Relaxed structures from a DFT study of Ir on Ti's site in SrTiO3 (Pm-3m)

They can include metastable forms and reference structures, such as a clean host or a free molecule. Learned potentials proposed many of the starting structures, and made any amorphous part.

A periodic cell (IrO78Sr26Ti25, atomic moments summing to 0.9 μB), relaxed in r2SCAN:
130
Lattice="11.72 3.9067 0 0 11.72 -3.9067 3.9067 0 11.72" pbc="T T T"
O -0.001 5.858 -1.953
O 1.949 7.816 -1.966
O 3.913 9.74 -1.954
Ti 1.953 9.772 -1.954
Ti 5.857 9.767 -1.954
O 7.815 9.755 -1.953
Ti 9.763 9.769 -1.957
O 1.956 11.666 -1.955
O 5.864 11.712 -1.955
O 7.802 13.659 -1.955
Ti 9.774 13.675 -1.955
O 11.709 13.655 -1.953
O 9.754 11.718 -1.95
O 1.956 1.955 -0.014
O 5.847 1.953 0.002
Sr 3.913 3.923 -0.008
Sr 7.814 3.906 -0.001
O 1.955 5.882 -0.005
O 5.867 5.857 0
O 9.777 5.861 0.003
Sr 3.903 7.816 0.001
Sr 7.812 7.82 0.001
Sr 11.716 7.831 -0.007
O 1.95 9.746 0.007
O 5.859 9.77 0
O 9.768 9.764 0.001
Sr 3.91 11.702 0.007
Sr 7.817 11.714 0.001
Sr 11.722 11.719 0.001
O 9.762 13.678 0.001
O 5.874 7.816 1.95
Ir 1.955 1.952 1.954
O 3.922 1.962 1.956
Ti 5.879 1.951 1.951
O 5.883 3.913 1.952
O 9.747 3.9 1.956
O 1.951 3.961 1.955
Ti 1.951 5.857 1.955
O 3.917 5.879 1.953
Ti 5.853 5.86 1.954
O 7.827 5.875 1.955
Ti 9.752 5.861 1.956
O 11.707 5.852 1.953
O 1.957 7.813 1.968
O 9.766 7.822 1.956
Ti 1.953 9.759 1.953
O 3.908 9.769 1.955
Ti 5.865 9.763 1.957
O 7.812 9.779 1.954
Ti 9.771 9.767 1.954
O 11.713 9.795 1.955
O 5.855 11.725 1.952
O 9.753 11.728 1.956
Ti 9.765 13.672 1.955
O 11.716 13.674 1.955
O 13.673 15.62 1.967
O 1.952 1.953 3.922
O 5.852 1.953 3.905
Sr 3.913 3.921 3.913
Sr 7.813 3.908 3.908
Sr 11.715 3.891 3.916
O 5.864 5.854 3.903
O 9.781 5.86 3.905
Sr 3.904 7.816 3.905
Sr 7.811 7.819 3.906
Sr 11.716 7.828 3.915
O 5.859 9.764 3.903
O 9.767 9.767 3.909
O 13.675 9.783 3.917
Sr 3.906 11.71 3.906
Sr 7.813 11.716 3.903
Sr 11.724 11.72 3.907
O 9.761 13.677 3.909
O 13.668 13.668 3.914
O 5.861 7.811 5.842
O 5.86 11.716 5.846
O 3.904 1.954 5.851
Ti 5.859 1.953 5.853
O 7.808 1.963 5.861
O 5.854 3.906 5.856
O 9.77 3.909 5.857
O 3.908 5.861 5.858
Ti 5.861 5.866 5.86
O 7.817 5.858 5.853
Ti 9.767 5.86 5.862
O 11.724 5.861 5.857
Ti 13.674 5.858 5.877
O 9.77 7.812 5.857
O 13.674 7.818 5.876
O 3.906 9.767 5.862
Ti 5.859 9.769 5.863
O 7.815 9.767 5.861
Ti 9.767 9.765 5.861
O 11.719 9.766 5.861
Ti 13.676 9.764 5.858
O 9.762 11.722 5.863
O 13.672 11.723 5.878
Ti 9.764 13.676 5.859
O 11.716 13.677 5.866
Ti 13.672 13.669 5.859
O 5.852 1.956 7.818
Sr 3.91 3.917 7.814
Sr 7.811 3.914 7.812
Sr 11.721 3.902 7.817
O 5.865 5.868 7.807
O 9.771 5.858 7.813
O 13.683 5.858 7.81
Sr 3.908 7.811 7.814
Sr 7.809 7.813 7.816
Sr 11.721 7.817 7.818
O 5.857 9.75 7.804
O 9.767 9.766 7.812
O 13.675 9.77 7.818
Sr 3.902 11.706 7.807
Sr 7.817 11.706 7.807
Sr 11.725 11.715 7.813
O 13.671 13.681 7.817
O 3.91 1.953 9.777
Ti 5.86 1.957 9.751
O 7.809 1.954 9.771
O 5.861 3.915 9.755
O 9.762 3.906 9.771
O 13.681 3.908 9.771
Ti 5.86 5.87 9.772
O 7.817 5.862 9.769
Ti 9.768 5.864 9.769
O 11.726 5.851 9.768
Ti 13.676 5.86 9.774
O 9.78 7.807 9.767
O 13.679 7.808 9.768

A periodic cell (IrO78Sr26Ti25, charge +2, atomic moments summing to 2.7 μB), relaxed in r2SCAN:
130
Lattice="11.72 3.9067 0 0 11.72 -3.9067 3.9067 0 11.72" pbc="T T T"
O 0.004 5.865 -1.954
O 5.859 7.82 -1.952
Ti 1.969 9.691 -1.952
O 3.902 9.783 -1.952
Ti 5.868 9.771 -1.955
O 7.813 9.78 -1.955
Ti 9.768 9.768 -1.958
O 5.843 11.731 -1.951
O 9.77 11.727 -1.959
O 1.954 11.751 -1.952
O 7.807 13.68 -1.956
Ti 9.804 13.673 -1.956
O 11.727 13.69 -1.953
O 1.953 7.82 -1.946
O 1.952 1.954 0.031
O 5.843 1.957 0.005
Sr 3.93 3.927 -0.027
Sr 7.809 3.906 -0.016
O 1.955 5.847 0.004
O 5.864 5.861 0.005
O 9.78 5.86 0.007
Sr 3.922 7.818 -0.002
Sr 7.799 7.826 -0.003
Sr 11.693 7.839 -0.02
O 1.95 9.779 -0.004
O 5.86 9.77 0.003
O 9.767 9.764 -0.002
Sr 3.932 11.693 0.019
Sr 7.829 11.707 0.004
Sr 11.703 11.717 0.001
O 9.761 13.675 -0.005
Ti 5.935 1.954 1.938
O 9.777 3.911 1.95
O 1.95 7.807 1.946
O 11.719 13.669 1.949
Ir 1.953 1.953 1.953
O 3.875 1.956 1.953
O 1.951 3.875 1.952
O 5.846 3.902 1.957
O 3.897 5.845 1.952
Ti 1.934 5.934 1.951
Ti 5.817 5.86 1.955
O 7.817 5.854 1.955
Ti 9.689 5.857 1.969
O 11.75 5.856 1.953
O 5.855 7.807 1.958
O 9.781 7.801 1.951
O 11.724 9.748 1.951
Ti 1.949 9.804 1.955
O 3.901 9.762 1.954
Ti 5.86 9.763 1.957
O 7.813 9.754 1.955
Ti 9.76 9.761 1.956
O 5.858 11.719 1.958
O 9.769 11.714 1.953
O 7.807 13.67 1.95
Ti 9.764 13.671 1.954
O 1.954 1.952 3.876
O 5.847 1.953 3.899
Sr 3.925 3.933 3.932
Sr 7.815 3.908 3.922
Sr 11.695 3.886 3.934
O 1.955 5.846 3.895
O 5.862 5.857 3.907
O 9.783 5.857 3.901
Sr 3.91 7.829 3.92
Sr 7.801 7.821 3.918
Sr 11.694 7.838 3.933
O 5.859 9.771 3.913
O 9.768 9.762 3.906
Sr 3.908 11.703 3.909
Sr 7.822 11.707 3.894
Sr 11.707 11.732 3.915
O 9.757 13.674 3.907
O 13.668 13.677 3.901
O 1.951 0.007 5.846
O 3.902 1.949 5.846
Ti 5.859 1.948 5.82
O 11.73 5.859 5.847
O 13.677 7.808 5.842
O 13.672 11.72 5.849
O 5.859 3.902 5.864
O 9.77 3.905 5.859
O 3.909 5.859 5.857
Ti 5.863 5.859 5.86
O 7.819 5.858 5.855
Ti 9.77 5.861 5.865
Ti 13.673 5.874 5.938
O 5.861 7.814 5.87
O 9.771 7.812 5.859
O 3.904 9.77 5.862
Ti 5.86 9.76 5.864
O 7.812 9.767 5.864
Ti 9.767 9.766 5.86
O 11.721 9.766 5.856
Ti 13.674 9.772 5.855
O 5.858 11.726 5.877
O 9.761 11.722 5.86
Ti 9.76 13.675 5.854
O 11.713 13.678 5.863
Ti 13.668 13.675 5.858
O 5.851 1.951 7.818
Sr 3.907 3.923 7.809
Sr 7.825 3.912 7.798
Sr 11.706 3.903 7.828
O 5.864 5.857 7.818
O 9.774 5.862 7.813
O 13.682 5.862 7.808
Sr 3.902 7.8 7.8
Sr 7.825 7.802 7.805
Sr 11.713 7.825 7.825
O 5.858 9.78 7.824
O 9.766 9.772 7.814
O 13.674 9.763 7.806
Sr 7.839 11.693 7.787
Sr 11.732 11.713 7.8
O 13.669 13.678 7.812
Sr 15.607 15.599 7.788
Ti 5.859 1.937 9.688
O 3.912 1.957 9.781
O 7.801 1.957 9.779
O 5.86 3.9 9.781
O 9.762 3.91 9.768
O 13.675 3.912 9.76
Ti 5.863 5.822 9.765
O 7.814 5.866 9.77
Ti 9.769 5.865 9.768
O 11.726 5.863 9.77
Ti 13.676 5.862 9.807
O 13.676 7.814 9.762

A periodic cell (IrO36Sr12Ti11, charge +3, net moment 2 μB), relaxed in HSE06 with forces of up to 0.16 eV/Å left:
60
Lattice="3.9067 7.8133 3.9067 3.9067 3.9067 -7.8133 -3.9067 7.8133 -3.9067" pbc="T T T"
O 1.956 7.828 -9.761
O 0.006 9.774 -9.771
O 1.951 15.58 -9.765
Ti 1.974 9.694 -9.744
O 1.955 13.669 -7.908
O 1.969 5.856 -7.813
Sr 0.001 7.813 -7.802
O 1.946 9.777 -7.818
Sr -0.024 11.696 -7.778
Sr 3.928 11.685 -7.79
Ti -1.956 9.76 -5.979
O 1.975 3.904 -5.865
O 0.007 5.852 -5.856
Ti 1.835 5.853 -5.862
O 4 5.86 -5.866
O 1.966 7.804 -5.866
Ti 1.944 9.765 -5.851
O 3.91 9.759 -5.851
O 1.955 11.728 -5.873
O 0.018 13.679 -5.887
O 3.906 13.675 -5.881
Ti 5.859 13.673 -5.86
O 1.959 15.628 -5.886
O -1.961 7.811 -5.836
O -0.018 9.76 -5.834
Ti 1.954 13.679 -5.742
Sr 0.011 3.907 -3.903
O -1.961 5.865 -3.9
O 1.982 5.856 -3.925
Sr 0.034 7.789 -3.93
Sr 3.87 7.836 -3.886
O 1.922 9.769 -3.889
O 5.866 9.761 -3.914
Sr 0.021 11.743 -3.943
Sr 3.893 11.718 -3.912
O 1.951 13.682 -3.914
O 1.954 17.57 -3.9
O -1.954 9.769 -3.813
O -0.004 5.867 -1.962
Ti 1.961 5.859 -1.963
O -1.951 7.86 -1.954
Ir -1.955 9.768 -1.954
Ti 2.07 9.772 -1.951
O 3.899 9.773 -1.959
Ti 5.923 9.766 -2.018
O 0 1.951 -1.933
O 1.95 3.897 -1.942
O 1.938 7.821 -1.949
O -0.095 9.764 -1.947
O 1.93 11.721 -1.95
O -0.007 13.665 -1.949
Ti 1.888 13.673 -1.889
Sr -0.02 3.939 -0.021
O 1.96 5.849 0.004
Sr 3.902 7.812 -0.012
O 1.936 9.77 -0.001
Sr 0.027 11.734 0.028
Ti 1.93 5.931 1.93
O 1.95 7.798 1.948
Sr 3.878 7.799 3.878

A periodic cell (IrO36Sr12Ti11, charge +2, net moment 3 μB), relaxed in HSE06:
60
Lattice="3.9067 7.8133 3.9067 3.9067 3.9067 -7.8133 -3.9067 7.8133 -3.9067" pbc="T T T"
O 1.952 7.828 -9.765
O 0.002 9.775 -9.768
O 1.95 15.582 -9.766
O 1.949 13.673 -7.862
Sr -0.002 7.813 -7.8
O -1.957 9.761 -7.803
O 1.953 9.776 -7.823
Sr -0.011 11.715 -7.792
O 1.961 3.903 -5.862
O 0.011 5.858 -5.859
Ti 1.864 5.858 -5.864
O 3.955 5.855 -5.863
O 1.965 7.807 -5.866
Ti -1.958 9.764 -5.949
O -0.005 9.763 -5.856
Ti 1.941 9.766 -5.85
O 3.915 9.76 -5.857
Ti 5.835 9.832 -5.884
O 1.957 11.726 -5.869
O 0.004 13.676 -5.865
O 3.91 13.674 -5.869
Ti 5.859 13.673 -5.86
O 1.958 15.629 -5.871
O -1.958 7.811 -5.849
Ti 1.955 13.674 -5.772
Sr 0.012 3.906 -3.908
O -1.958 5.866 -3.904
O 1.962 5.859 -3.912
Sr 0.019 7.81 -3.917
Sr 3.885 7.816 -3.896
O -1.952 9.766 -3.858
O 1.944 9.767 -3.903
O 5.864 9.759 -3.91
Sr 0.009 11.722 -3.928
Sr 3.893 11.719 -3.906
O 1.955 13.678 -3.918
O 5.865 13.669 -3.911
O -0.009 5.866 -1.958
Ti 1.962 5.859 -1.964
O -1.952 7.857 -1.956
Ir -1.953 9.766 -1.953
O -0.049 9.77 -1.951
Ti 2.041 9.767 -1.95
O 3.894 9.768 -1.955
Ti 5.914 9.766 -2.007
O 1.945 11.722 -1.952
O -0.003 13.664 -1.953
O -0.004 1.951 -1.945
O 1.949 3.9 -1.945
Ti -1.931 5.793 -1.93
O 1.942 7.819 -1.947
Ti 1.898 13.672 -1.9
Sr -0.009 3.916 -0.009
O 1.952 5.85 0.009
Sr 0.006 7.804 0.006
Sr 3.907 7.812 -0.013
O 1.948 9.77 0.003
Sr 0.01 11.713 0.01
O 1.953 7.798 1.951
Sr 3.894 7.818 3.895

A periodic cell (IrO36Sr12Ti11, charge +1, net moment 2 μB), relaxed in HSE06 with forces of up to 0.15 eV/Å left:
60
Lattice="3.9067 7.8133 3.9067 3.9067 3.9067 -7.8133 -3.9067 7.8133 -3.9067" pbc="T T T"
O 0.006 9.764 -9.766
O 1.97 5.855 -7.81
O 1.963 9.752 -7.81
Sr -0.005 11.709 -7.797
Sr 3.912 11.709 -7.797
O 1.95 13.681 -7.799
Sr 3.912 15.629 -7.796
Ti 1.873 5.858 -5.86
O 3.97 5.854 -5.865
O 1.974 7.798 -5.86
O 5.854 7.825 -5.859
Ti -1.957 9.767 -5.893
O -0.001 9.752 -5.866
Ti 1.946 9.763 -5.859
Ti 5.841 9.783 -5.871
O 1.944 11.713 -5.852
O 3.91 13.672 -5.853
Ti 5.859 13.673 -5.86
O 1.973 3.914 -5.848
O 3.906 9.774 -5.85
Ti 1.954 13.672 -5.827
O 1.955 15.642 -5.844
O 1.953 1.96 -3.895
Sr 0.008 3.904 -3.898
O 1.972 5.869 -3.917
Sr 0.004 7.807 -3.916
Sr 3.901 7.818 -3.898
O -1.951 9.758 -3.922
O 1.933 9.756 -3.897
O 5.863 9.782 -3.895
Sr 0.003 11.73 -3.924
Sr 3.897 11.721 -3.916
O 1.953 13.665 -3.919
Sr 3.898 15.627 -3.908
O -1.954 3.915 -1.954
O 1.962 3.913 -1.962
O -0.001 5.851 -1.964
Ti 1.958 5.862 -1.955
O -1.948 7.801 -1.955
O 1.932 7.828 -1.954
Ir -1.954 9.766 -1.954
Ti 2.031 9.767 -1.954
O 3.898 9.775 -1.953
Ti 5.903 9.767 -1.974
O 1.932 11.712 -1.966
O -0.007 13.675 -1.954
O 3.914 13.664 -1.954
O 1.95 15.611 -1.97
Ti -1.937 5.842 -1.943
O 3.906 5.873 -1.948
O -0.065 9.772 -1.949
Ti 1.908 13.671 -1.933
Sr -0.007 3.916 -0.016
O 1.942 5.873 -0.004
Sr 3.913 7.811 0.001
O 1.935 9.771 -0.004
O 1.949 13.657 -0.012
O 3.902 9.767 1.945
O 1.954 7.804 1.953
Sr 3.899 7.81 3.889

A periodic cell (IrO36Sr12Ti11, net moment 1 μB), relaxed in HSE06 with forces of up to 0.26 eV/Å left:
60
Lattice="3.9067 7.8133 3.9067 3.9067 3.9067 -7.8133 -3.9067 7.8133 -3.9067" pbc="T T T"
O -0.011 9.768 -9.757
Ir 1.951 13.673 -9.768
Sr 0 7.816 -7.817
Sr 3.892 7.819 -7.825
O 1.96 9.757 -7.805
Sr -0.009 11.723 -7.808
O 1.942 13.683 -7.805
Sr 3.918 15.633 -7.8
O 3.897 5.842 -5.87
O 0.011 5.884 -5.852
Ti 1.936 5.866 -5.856
O 1.962 7.82 -5.856
O 5.845 7.87 -5.856
Ti 5.855 9.75 -5.863
Ti -1.951 9.773 -5.876
O -0.005 9.763 -5.866
Ti 1.956 9.772 -5.865
O 3.898 9.803 -5.852
O 1.932 11.723 -5.852
O 3.901 13.669 -5.876
Ti 5.858 13.673 -5.86
O 1.951 15.639 -5.852
O 5.846 15.63 -5.856
Ti 1.947 13.676 -5.845
O 1.943 1.961 -3.895
O 1.964 5.873 -3.911
Sr 0.005 7.816 -3.915
Sr 3.894 7.82 -3.897
O -1.942 9.77 -3.915
O 1.938 9.762 -3.903
O 5.866 9.793 -3.899
Sr 0.009 11.728 -3.917
Sr 3.905 11.724 -3.906
O 1.961 13.678 -3.92
O 5.854 13.673 -3.905
O 1.974 3.914 -1.962
O 0.008 5.834 -1.962
Ti -1.952 5.877 -1.952
O 3.909 5.873 -1.95
O -1.939 7.763 -1.957
O 1.942 7.817 -1.958
Ti 1.967 9.769 -1.958
O 3.893 9.754 -1.962
Ti 5.868 9.772 -1.964
O 1.977 11.732 -1.973
O 0.007 13.683 -1.963
O 1.952 15.626 -1.964
O 0.002 1.969 -1.94
Ti 1.948 5.864 -1.949
O 0.007 9.797 -1.944
O 5.831 11.719 -1.937
Ti 1.942 13.678 -1.944
O 1.943 5.879 -0.008
Sr 0.008 7.812 0.008
Sr 3.904 7.816 0
O 1.956 9.778 -0.004
Sr 3.901 11.723 0
O 1.945 13.657 -0.01
O 1.965 7.823 1.949
Sr 3.898 7.816 3.898

A periodic cell (IrO36Sr12Ti11, charge -1), relaxed in HSE06 with forces of up to 0.21 eV/Å left:
60
Lattice="3.9067 7.8133 3.9067 3.9067 3.9067 -7.8133 -3.9067 7.8133 -3.9067" pbc="T T T"
O 1.965 9.752 -7.81
Sr -0.005 11.719 -7.812
O 1.936 13.675 -7.757
O 0.005 5.876 -5.859
Ti 1.982 5.863 -5.854
O 3.848 5.851 -5.852
O 1.946 7.82 -5.856
O 5.86 7.87 -5.854
O 0.01 9.773 -5.884
Ti 1.955 9.766 -5.864
O 3.903 9.787 -5.866
Ti 1.946 13.669 -5.892
O 3.909 13.668 -5.858
O 5.854 15.622 -5.862
O 3.893 17.565 -5.857
Ti -1.947 9.771 -5.829
O 1.946 11.712 -5.846
O 1.944 15.629 -5.839
O -1.938 9.765 -3.963
O 1.948 1.963 -3.9
O 1.935 5.873 -3.898
Sr -0.001 7.813 -3.911
Sr 3.905 7.811 -3.903
O 1.972 9.754 -3.917
O 5.86 9.786 -3.895
Sr 0 11.718 -3.909
Sr 3.907 11.724 -3.903
O 1.956 13.662 -3.913
O 5.851 13.67 -3.911
Sr 3.907 15.623 -3.908
O 1.961 3.915 -1.967
Ti -1.956 5.884 -1.956
Ti 1.949 5.859 -1.951
O -1.956 7.753 -1.959
O 1.96 7.806 -1.958
Ir -1.954 9.764 -1.954
O 0.056 9.776 -1.963
Ti 1.921 9.762 -1.959
O 3.9 9.751 -1.955
O 1.978 11.722 -1.969
O 0.012 13.687 -1.957
Ti 1.966 13.673 -1.966
O 1.962 15.624 -1.976
O 0.003 5.84 -1.947
O 3.897 5.853 -1.929
Ti 5.846 9.766 -1.94
O 5.834 11.717 -1.94
Sr 0.001 0.001 -0.001
Sr -0.003 3.903 -0.002
O 1.941 5.875 -0.004
Sr 0.001 7.816 -0.001
Sr 3.905 7.816 0
O 1.962 9.767 0.003
Sr 0.001 11.717 0
Sr 3.904 11.718 -0.002
O 1.951 13.653 -0.012
Ti 1.955 5.832 1.954
O 1.957 7.815 1.956
Ti 1.953 9.767 1.953
O 3.904 9.769 1.951

A periodic cell (IrO36Sr12Ti11, charge +3, net moment 4 μB), relaxed in DD-RSH-CAM with forces of up to 0.19 eV/Å left:
60
Lattice="3.9067 7.8133 3.9067 3.9067 3.9067 -7.8133 -3.9067 7.8133 -3.9067" pbc="T T T"
O 0.002 9.771 -9.77
O 1.954 13.674 -7.873
Sr 3.885 3.922 -7.804
Sr 3.879 7.798 -7.799
O -1.948 9.755 -7.79
O 1.949 9.768 -7.82
Sr 0.022 11.7 -7.814
Sr 3.855 11.711 -7.767
Sr 3.887 15.628 -7.786
Ti -1.956 9.729 -5.952
O 0.013 5.86 -5.85
Ti 1.859 5.868 -5.861
O 3.966 5.86 -5.855
O 1.965 7.805 -5.884
Ti 1.939 9.745 -5.863
O 3.92 9.759 -5.856
Ti 5.835 9.848 -5.881
O 0.003 13.65 -5.859
O 3.909 13.673 -5.876
Ti 5.859 13.661 -5.857
O 1.946 15.631 -5.871
O 1.975 3.92 -5.832
O -1.955 7.811 -5.849
O -0.009 9.754 -5.838
O 1.965 11.709 -5.838
O 5.854 11.707 -5.84
Ti 1.944 13.679 -5.761
Sr 0.018 3.906 -3.905
O 1.955 5.92 -3.874
Sr -0.021 7.804 -3.929
Sr 3.942 7.814 -3.93
O 1.947 9.688 -3.862
O -1.961 9.759 -3.856
O 5.869 9.77 -3.91
Sr 0.013 11.718 -3.925
Sr 3.914 11.743 -3.927
O 1.961 13.688 -3.914
O 5.861 13.671 -3.915
Sr 3.913 15.623 -3.918
Ti 1.967 5.728 -1.958
O -0.012 5.838 -1.954
O 1.932 7.826 -1.951
O -1.947 7.865 -1.954
Ir -1.951 9.769 -1.958
O -0.064 9.787 -1.961
O 3.899 9.808 -1.953
Ti 5.919 9.772 -2.004
Ti 2.057 9.894 -1.951
O -1.956 11.682 -1.975
O 1.942 11.734 -1.957
O 0.002 13.677 -1.967
O 1.948 3.889 -1.94
Ti -1.919 5.782 -1.942
Ti 1.887 13.708 -1.897
O 1.947 5.926 -0.024
Sr 3.934 7.819 -0.006
O 1.94 9.699 -0.04
O 1.944 13.684 -0.008
O 3.904 9.761 1.945
O 1.948 11.722 1.923

A periodic cell (IrO36Sr12Ti11, charge +2, net moment 3 μB), relaxed in DD-RSH-CAM with forces of up to 0.12 eV/Å left:
60
Lattice="3.9067 7.8133 3.9067 3.9067 3.9067 -7.8133 -3.9067 7.8133 -3.9067" pbc="T T T"
O 1.952 7.827 -9.766
O 0.001 9.774 -9.768
O 1.95 15.576 -9.766
O 1.949 13.673 -7.87
Sr 0 7.814 -7.8
O -1.956 9.761 -7.802
O 1.953 9.775 -7.824
Sr -0.01 11.716 -7.791
Ti -1.958 9.764 -5.95
O 1.962 3.904 -5.862
O 0.012 5.857 -5.858
Ti 1.862 5.858 -5.863
O 3.963 5.856 -5.863
O 1.964 7.806 -5.865
O -0.005 9.763 -5.856
Ti 1.944 9.766 -5.852
O 3.917 9.761 -5.857
Ti 5.839 9.836 -5.88
O 1.956 11.726 -5.868
O 0.004 13.676 -5.865
O 3.909 13.674 -5.868
O 1.957 15.628 -5.871
O -1.958 7.811 -5.849
Ti 1.955 13.674 -5.77
Sr 0.012 3.907 -3.906
O -1.959 5.865 -3.905
O 1.961 5.859 -3.912
Sr 0.02 7.811 -3.916
Sr 3.885 7.815 -3.897
O -1.952 9.766 -3.851
O 1.945 9.767 -3.902
O 5.864 9.76 -3.909
Sr 0.008 11.721 -3.929
Sr 3.893 11.718 -3.907
O 1.954 13.678 -3.919
O 5.865 13.67 -3.909
O -0.011 5.865 -1.957
Ti 1.96 5.859 -1.962
O -1.953 7.863 -1.955
Ir -1.953 9.766 -1.953
O -0.057 9.77 -1.952
Ti 2.043 9.767 -1.951
O 3.894 9.769 -1.955
Ti 5.91 9.766 -2.004
O 1.944 11.721 -1.951
O -0.002 13.665 -1.953
O -0.003 1.952 -1.946
O 1.95 3.9 -1.946
Ti -1.934 5.789 -1.934
O 1.943 7.819 -1.949
Ti 1.901 13.672 -1.904
Sr -0.007 3.917 -0.007
O 1.953 5.851 0.011
Sr 0.004 7.802 0.005
Sr 3.905 7.811 -0.014
O 1.948 9.769 0.002
Sr 0.008 11.712 0.009
O 1.953 7.799 1.951
Ti 1.952 9.766 1.953
Sr 3.896 7.819 3.896

A periodic cell (IrO36Sr12Ti11, charge +1, net moment 2 μB), relaxed in DD-RSH-CAM with forces of up to 0.22 eV/Å left:
60
Lattice="3.9067 7.8133 3.9067 3.9067 3.9067 -7.8133 -3.9067 7.8133 -3.9067" pbc="T T T"
O 1.951 7.817 -9.767
O 0.001 9.763 -9.765
O 1.971 5.856 -7.808
O 1.962 9.755 -7.812
Sr -0.003 11.718 -7.793
Sr 3.909 11.714 -7.803
O 1.949 13.68 -7.792
Sr 3.91 15.62 -7.801
O 0.013 5.85 -5.86
Ti 1.865 5.859 -5.858
O 3.979 5.854 -5.86
O 1.973 7.798 -5.859
O 5.855 7.837 -5.859
Ti -1.953 9.767 -5.896
O 0.003 9.752 -5.873
Ti 1.945 9.764 -5.859
Ti 5.842 9.792 -5.87
O 1.947 11.714 -5.852
O 1.971 3.915 -5.848
O 3.908 9.775 -5.847
Ti 1.951 13.671 -5.825
O 3.908 13.672 -5.848
O 1.954 15.642 -5.844
O 1.953 1.961 -3.897
Sr 0.005 3.903 -3.89
O 1.966 5.87 -3.917
Sr 0 7.82 -3.912
Sr 3.905 7.806 -3.902
O -1.951 9.759 -3.928
O 1.94 9.756 -3.898
O 5.862 9.78 -3.894
Sr 0.002 11.72 -3.927
Sr 3.899 11.722 -3.924
O 1.953 13.664 -3.917
Sr 3.897 15.63 -3.909
O 1.959 3.912 -1.961
O -0.002 5.85 -1.967
Ti 1.959 5.861 -1.955
O -1.951 7.788 -1.955
O 1.933 7.828 -1.954
Ir -1.953 9.766 -1.954
O -0.073 9.771 -1.954
Ti 2.039 9.767 -1.956
O 3.893 9.776 -1.954
Ti 5.905 9.766 -1.975
O 1.935 11.711 -1.966
O -0.002 13.676 -1.956
O 1.951 15.611 -1.969
Ti -1.937 5.833 -1.944
O 3.903 5.873 -1.941
Ti 1.906 13.672 -1.932
Sr -0.005 3.911 -0.012
O 1.943 5.871 -0.002
Sr 3.914 7.809 0.002
O 1.934 9.769 -0.006
O 1.95 13.659 -0.013
O 3.904 9.767 1.941
O 1.954 7.809 1.952
Ti 1.952 9.766 1.953
Sr 3.901 7.818 3.893

A periodic cell (IrO36Sr12Ti11, net moment 1 μB), relaxed in DD-RSH-CAM with forces of up to 0.18 eV/Å left:
60
Lattice="3.9067 7.8133 3.9067 3.9067 3.9067 -7.8133 -3.9067 7.8133 -3.9067" pbc="T T T"
Ir 1.951 13.674 -9.768
Sr 0.001 7.817 -7.817
Sr 3.896 7.818 -7.822
O 1.96 9.757 -7.805
Sr -0.005 11.725 -7.811
O 1.942 13.682 -7.805
Sr 3.914 15.63 -7.804
O 3.896 5.844 -5.869
O 0.01 5.882 -5.853
Ti 1.934 5.867 -5.856
O 1.962 7.819 -5.856
O 5.845 7.876 -5.857
Ti -1.951 9.773 -5.879
O -0.005 9.763 -5.866
Ti 1.955 9.772 -5.864
O 3.898 9.803 -5.853
Ti 5.855 9.755 -5.863
O 1.932 11.724 -5.853
O 3.901 13.669 -5.874
Ti 5.858 13.673 -5.86
O 1.951 15.638 -5.855
O 5.847 15.628 -5.857
O 3.896 17.58 -5.851
Ti 1.946 13.676 -5.842
O 1.944 1.96 -3.896
Sr -0.005 3.91 -3.906
O 1.963 5.872 -3.911
Sr 0.001 7.818 -3.911
Sr 3.898 7.817 -3.901
O -1.943 9.77 -3.916
O 1.939 9.763 -3.903
O 5.865 9.794 -3.899
Sr 0.005 11.726 -3.913
Sr 3.905 11.723 -3.907
O 1.96 13.678 -3.918
O 5.854 13.674 -3.904
O 1.973 3.913 -1.961
O 0.008 5.834 -1.962
Ti -1.952 5.873 -1.952
O -1.94 7.757 -1.957
O 1.942 7.818 -1.958
Ti 1.97 9.769 -1.958
O 3.895 9.755 -1.962
Ti 5.868 9.772 -1.964
O 1.974 11.73 -1.971
O 0.007 13.684 -1.963
O 1.951 15.627 -1.962
O 0.003 1.969 -1.941
Ti 1.948 5.864 -1.949
O 3.909 5.873 -1.95
O 0.008 9.795 -1.945
O 5.835 11.72 -1.938
Ti 1.942 13.678 -1.944
O 1.943 5.88 -0.008
Sr 0.004 7.814 0.005
Sr 3.903 7.815 0
O 1.956 9.778 -0.004
O 1.946 13.657 -0.01
O 1.964 7.825 1.949
Sr 3.902 7.818 3.902

A periodic cell (IrO36Sr12Ti11, charge -1), relaxed in DD-RSH-CAM:
60
Lattice="3.9067 7.8133 3.9067 3.9067 3.9067 -7.8133 -3.9067 7.8133 -3.9067" pbc="T T T"
Sr 3.906 3.908 -7.812
Sr 3.906 7.81 -7.812
O 1.962 9.752 -7.809
Sr -0.002 11.719 -7.817
Sr 3.905 11.721 -7.814
O 1.938 13.673 -7.742
O -0.004 5.873 -5.858
Ti 1.971 5.862 -5.855
O 3.834 5.852 -5.854
O 1.946 7.82 -5.858
O 5.86 7.885 -5.856
O 0.009 9.772 -5.88
Ti 1.955 9.766 -5.863
O 3.902 9.784 -5.866
Ti 1.947 13.669 -5.879
O 3.909 13.669 -5.859
O 5.854 15.617 -5.861
O 3.897 17.567 -5.857
Ti -1.949 9.769 -5.842
O 1.944 11.712 -5.849
O 1.946 15.629 -5.844
O -1.939 9.766 -3.978
O 1.949 1.962 -3.91
O 1.938 5.871 -3.898
Sr -0.003 7.813 -3.908
Sr 3.908 7.812 -3.906
O 1.967 9.755 -3.916
O 5.86 9.784 -3.898
Sr 0.001 11.718 -3.904
Sr 3.908 11.721 -3.905
O 1.957 13.663 -3.904
O 5.85 13.673 -3.91
Sr 3.903 15.624 -3.909
O -0.003 1.957 -1.955
O 1.961 3.914 -1.965
Ti -1.955 5.875 -1.955
Ti 1.95 5.859 -1.951
O -1.954 7.741 -1.959
O 1.959 7.806 -1.956
Ir -1.954 9.767 -1.954
O 0.071 9.773 -1.96
Ti 1.934 9.762 -1.959
O 3.91 9.752 -1.955
O 1.976 11.722 -1.965
O 0.008 13.685 -1.957
Ti 1.961 13.672 -1.963
O 1.96 15.624 -1.97
O 0.004 5.841 -1.949
O 3.897 5.854 -1.933
Ti 5.85 9.765 -1.945
O 5.836 11.717 -1.942
O 1.943 5.874 -0.005
Sr 3.908 7.815 0.002
O 1.961 9.766 0.003
Sr -0.002 11.718 -0.002
Sr 3.904 11.717 -0.002
O 1.952 13.655 -0.009
Ti 1.953 5.844 1.954
O 1.958 7.822 1.953
Ti 1.952 9.766 1.953
